Calculated properties

HgCd4STe4 (R3m, rhombohedral)
functional: DFT-r2SCAN
unit-cell parameter a: 4.547 Å
unit-cell parameter c: 55.63 Å
volumetric mass density: 5.965 g/cm³
mean NN distance: 2.749 Å
smallest first-neighbour distance of mercury: 2.817 Å
maximum distance from Hg to its first-shell neighbors: 2.828 Å

Hf2S (P63/mmc, hexagonal), +0.75% (0001) biaxial strain
functional: DFT-r2SCAN
unit-cell parameter a: 3.407 Å
unit-cell parameter c: 11.68 Å
volumetric mass density: 11.00 g/cm³
mean NN distance: 2.631 Å
smallest first-neighbour distance of sulfur: 2.631 Å
maximum distance from S to its first-shell neighbors: 2.631 Å
observed: unstrained Hf2S (P63/mmc): a = 3.377, c = 11.851 Å (powder, X-ray diffraction), density = 11 g/cm³ (x-ray)